CsAuF6 in R-3m (+1% biaxial strain in the (0001) plane, other dimensions held) was studied in PET-MAD-S 1.6 (machine-learned potential), where its lowest zone-centre optic mode frequency (negative when imaginary) equals -50.28 cm^-1. Within EAM (force field), ZrNi4Ag in F-43m (+2.4% biaxial strain in the (001) plane, other dimensions held) is found to have a strain-induced change in total energy of 15.26 meV/atom and a mean in-plane stress (negative in compression) of 7.208 GPa. Within DFT-HSE06, IO<sub>6</sub>ScSn in P312, #149 (+2.4% (0001) biaxial strain, out-of-plane dimension fixed) is found to have a calculated bandgap of 2.39 eV. Within DFT-PBEsol, GaAl4Sb2N3 in C2 is found to have a formation energy of -0.48 eV/atom. Co<sub>2</sub>P<sub>2</sub>Y in I4/mmm, #139 was studied in DFT-r2SCAN, where its lowest zone-centre optic mode frequency (negative when imaginary) equals 164.8 cm^-1. Within DFT-HSE06, Ba<sub>2</sub>MgOSr in P4/mmm, #123 is found to have a DOS near E<sub>F</sub> (about ±0.4 eV) of 0.659 states/eV per atom and an ω<sub>max</sub>(Γ) of the simulation cell of 209.5 cm^-1. Within DFT-PBEsol, Cu<sub>2</sub>MgO<sub>2</sub>S<sub>2</sub>Sr<sub>2</sub> in I4/mmm, #139 is found to have an average electron effective mass of 0.25 mₑ. Within AM05, CaNi4AsP2 in P4/mmm is found to have a cell volume per atom of 13.5 A^3/atom. Within DFT-PBEsol, AsLiRuZr in F-43m, #216 (remark: without LO-TO splitting) is found to have a highest optical phonon frequency at Γ of 397 cm^-1. HfRu2B2 in I4/mmm was studied in r2SCAN+rVV10, where its calculated bandgap equals 0.00 eV. Within TM, Ba<sub>2</sub>CaSr in Pmmm, #47 is found to have a cell volume per atom of 53.3 A^3/atom. Within HSE06+D3(BJ), O<sub>2</sub>Pt<sub>3</sub>S<sub>4</sub> in R3, #146 is found to have a cell volume per atom of 15.1 A^3/atom. Ag<sub>2</sub>AuIn in P4/mmm, #123 was studied in DFT-PBEsol, where its lowest zone-centre optic mode frequency (negative when imaginary) equals 76.15 cm^-1, its basal-plane ρ<sub>e</sub>-ph at 300 K equals 5.659 μΩ-cm, its phonon resistivity ρ<sub>ph</sub> parallel to c at T = 300 K equals 6.464 μΩ-cm, its electron-phonon coupling parameter equals 0.344 and its 300 K electron mean free path equals 16.16 nm. AlC<sub>2</sub>Hf<sub>4</sub>Ti in P-6m2, #187 was studied in DFT-PBEsol, where its DOS near E<sub>F</sub> (about ±0.2 eV) equals 0.401 states/eV per atom, its Voigt–Reuss–Hill shear modulus equals 96.87 GPa, its Hill Young's modulus E<sub>H</sub> equals 236.3 GPa, its single-crystal elastic constant C11 equals 284.8 GPa, its single-crystal elastic constant C12 equals 88.82 GPa and its single-crystal elastic constant C13 equals 64.74 GPa. As measured, Ga4Mn (Im-3m) at ambient pressure has a band gap of 0 eV (a metal, no gap). Within DFT-HSE06, Ga<sub>4</sub>Mn in Im-3m, #229 (at 4 GPa) is found to have a calculated bandgap of 0.00 eV. AlGa<sub>3</sub>Pt<sub>4</sub> in Im-3m, #229 was studied in rSCAN (remark: doubtful: it includes the strain energy of another functional's geometry), where its mixing enthalpy with respect to Pm-3m PtAl and Pm-3m PtGa equals 11.68 meV/atom. Cu<sub>2</sub>HgS<sub>4</sub>Sn in I-42m, #121 (biaxially strained by -0.75% in the (001) plane) was studied in DFT-r2SCAN (remark: without LO-TO splitting), where its highest optical phonon frequency at Γ equals 346 cm^-1. Within DFT-PBEsol, COTi<sub>4</sub> in P2/m, #10 (keeping the Zr<sub>4</sub>CO lattice) is found to have a DOS near E<sub>F</sub> (about ±0.2 eV) of 1.042 states/eV per atom. Within MS-B86bl, Br<sub>6</sub>GeRbSb in P312, #149 is found to have a calculated bandgap of 2.82 eV. Within DFT-r2SCAN, Ga7PSb6 in I-4m2 (on the lattice of Al7PSb6) is found to have a mean nearest-neighbour distance of 2.620 Å and a ⟨d⟩ from the Ga site to its 4 NNs of 2.632 Å. Within DFT-HSE06, TaAu in P4/nmm is found to have a lowest zone-centre optic mode frequency (negative when imaginary) of 50.63 cm^-1. Within DFT-PBEsol, Pb3Zn2Se2Te3 in Cm is found to have a theoretical density of 6.919 g cm⁻³, a mean nearest-neighbour distance of 2.696 Å, an a-axis length of 16.33 Å, a b of 4.207 Å, a c lattice constant of 11.03 Å and a conventional-cell β of 125.0 deg. Within DFT-PBEsol, Al<sub>6</sub>NbTi in Cmmm, #65 (remark: without LO-TO splitting) is found to have a highest optical phonon frequency at Γ of 385 cm^-1. Within DFT-HSE06, Ag<sub>2</sub>AlGaTe<sub>6</sub>Zn<sub>2</sub> in P1, #1 is found to have an a-axis length of 7.624 Å, a b of 7.625 Å, a c lattice constant of 7.685 Å, a theoretical density of 5.523 g cm⁻³ and a mean nearest-neighbour distance of 2.646 Å.